How well do first-principles methods describe CeOCl (P4/nmm)?

Band gap. Calculations give 0.00 eV with revTPSS, 1.29 eV with r2SCAN+U, 0.00 eV with PBE, 0.39 eV with r2SCAN+rVV10 and 0.69 eV with r2SCAN. In the lab it is 3.05 eV (optical).

Formation energy. Calculations give -3.513 eV/atom with r2SCAN+U, -3.422 eV/atom with r2SCAN and -3.474 eV/atom with r2SCAN+rVV10. Experiment gives -239 kcal/mol, or -3.45 eV/atom (formation enthalpy, 298 K), -1002 kJ/mol, or -3.463 eV/atom (formation enthalpy, powder, average of published experimental values) and -1004 kJ/mol, or -3.469 eV/atom (formation enthalpy, 298 K).

Density. Calculations give 5.66 g/cm³ with r2SCAN+rVV10, 5.55 g/cm³ with r2SCAN+U, 5.57 g/cm³ with r2SCAN and 5.538 g/cm³ with PBE. In the lab it is 5.5 g/cm³ (tetragonal).